At the CAM-B3LYP level, MgMn2Cl6 (space group No. 12) (remark: not the ground state) shows a computed energy band gap of 7.7 eV.

According to GGA-PBEsol, Pt2Ni2CoRu3 (space group No. 107) has an electronic DOS in a window of about ±0.2 eV centered on the Fermi energy of 1.259 states/eV per atom, a spin polarisation of the electronic states near the Fermi level of -11.40 % and a maximum site-projected spin moment of 0.311 μ_B.

According to r²SCAN+D3(BJ), PNO2F6 (space group No. 12) ((001) plane strained biaxially by +2%, remaining dimensions unchanged) has an energy relative to the unstrained structure of -0.467 meV atom⁻¹ and a mean in-plane stress (negative in compression) of 0.871 GPa.

According to r²SCAN, Sr3WSe6 (space group No. 12) has an average first-shell bond length around the Se site of 2.521 Å.

At the r²SCAN+D3(BJ) level, HfZrS3Se (space group No. 6) shows a formation energy of -1.8 eV per atom.

According to MS0, Ti3Nb3Pb2 (space group No. 155) has an electronic DOS in a window of about ±0.2 eV centered on the Fermi energy of 1.185 states/eV per atom, a spin polarisation of the electronic states near the Fermi level of 7.18 % and a maximum site-projected spin moment of 0.403 μ_B.

According to HSE06+D3(BJ), HfZr2S2Te3Se (space group No. 1) (ordering with Cm symmetry, 44% of pairs unlike) has a computed energy band gap of 0.0 eV.

At the HSE level, titanite-type CaGe2O5 (space group C2/c) shows a cell volume per atom of 11 Å3/atom. Experimentally, CaGe2O5 (P1) has a volume of 11.28 Å³/atom (diffraction).

According to r²SCAN, PdNiGe2 (space group No. 99) (cell parameters taken from PdNiSi2) has an electronic DOS in a window of about ±0.2 eV centered on the Fermi energy of 0.264 states/eV per atom and a mean Fermi velocity ⟨v_F⟩ of 7.046 10⁵ m/s.

According to r²SCAN, FeCo5Al4 (space group P4/mmm) (at 15 GPa) has a magnetic moment of 0.5 μ_B/atom.

According to HSE, LiLu2NbO6 (space group No. 14) (-0.8% (010) biaxial strain) has a conduction-band effective mass of 1.21 m₀.

According to r²SCAN, D022 VAl3 (under +3.6% shear between [100] and [001]) has a ⟨d_NN⟩ of 2.640 Å, a d_min(V–first shell) of 2.646 Å and a maximum distance from V to its first-shell neighbors of 2.838 Å.

At the r²SCAN level, Hf2Mn3Ru (space group No. 166) shows a magnetic moment of 1.1 μ_B/atom.

At the r²SCAN level, CsUO3Br (space group No. 11) shows a cell parameter a of 7.820 Å, a lattice parameter b of 4.186 Å, a lattice parameter c of 9.237 Å, a volumetric mass density of 5.661 g/cm³, a ⟨d_NN⟩ of 2.297 Å and a β (conventional cell) of 104.6 deg.

At the PET-OMat-S (machine-learned potential) level, Mg2SSe (space group No. 122) shows a G_H of 16.76 GPa, a Hill Young's modulus E_H of 45.17 GPa, a C11 of 62.33 GPa, a C12 of 42.70 GPa, a C13 of 42.97 GPa and a C33 of 62.26 GPa.

According to r²SCAN, RuCo6Ni2 (space group No. 71) (remark: doubtful: two programs disagree under PBEsol) has a volumetric mass density of 9.471 g/cm³, a ⟨d_NN⟩ of 2.449 Å, a lattice parameter b of 7.564 Å and a mean bond length between the Ru site and its 12 nearest neighbours of 2.542 Å.

According to PET-OMAD-S (machine-learned potential), Ta3Mo5 (space group No. 44) has a lowest zone-center optical phonon frequency (negative if imaginary) of 87.82 1/cm.

At the TPSS level, TiNbO4 (space group No. 119) shows a magnetic moment of 0.1 μ_B/atom.

At the r²SCAN+D3(BJ) level, C2H8FN4O4P (space group No. 9) (-1.5% [001] uniaxial strain) shows a computed energy band gap of 5.6 eV.

At the HSE06+D3(BJ) level, YBrClI (space group No. 2) (+1% [010] uniaxial strain) shows a conduction-band effective mass of 1.09 m₀.

At the r²SCAN+rVV10+SOC level, Mg4Pt2PdCu (space group No. 166) shows a cell volume per atom of 15 Å3/atom.

At the r²SCAN level, AgPtCuAl5 (space group No. 99) (-1.5% [001] uniaxial strain) shows a cell volume per atom of 15 Å3/atom.

At the r²SCAN level, ε-Cu3Sn (space group No. 59) shows a cell volume per atom of 14 Å3/atom. Experiment gives it a volume of 14.05 Å³/atom (diffraction).

According to HSE, Al2TiO5 (space group No. 58) (+1% (010) biaxial strain) has a computed energy band gap of 5.6 eV.

According to HSE, CsLaCdSe3 (space group No. 63) has a computed E_g (direct) of 3.051 eV.

According to r²SCAN, SmRh3B (space group No. 221) has a cell volume per atom of 15 Å3/atom. Measurements on it find a volume of 14.76 Å³/atom (diffraction).

At the r²SCAN level, Ga2Al4N3P3 (space group No. 8) (-1% (100) biaxial strain) shows a cell volume per atom of 15 Å3/atom.

At the GGA-PBEsol level, CsNa2VSe4 (space group I-42m) shows an orientationally averaged effective hole mass (harmonic average) of 1.048 m₀.

According to MACE-MPA-0 (machine-learned potential), Ge2ZrSnO6 (space group No. 6) has a cell volume per atom of 15 Å3/atom.

At the r²SCAN level, Ta2O5 (space group No. 12) (remark: doubtful: it relaxed to a cell whose proportions differ from the given one's by over 8%) shows a computed energy band gap of 3.6 eV. Measurements on Ta2O5 (phase not stated) find a band gap of 4.0 eV (approximate).

At the PET-OMat-S (machine-learned potential) level, Ta5Mn4Ni (space group No. 123) (pressurized to 16 GPa) shows a cell volume per atom of 14 Å3/atom.

At the GGA-PBEsol level, Ti6Ga2O (space group No. 225) shows a K_0 of 149 GPa.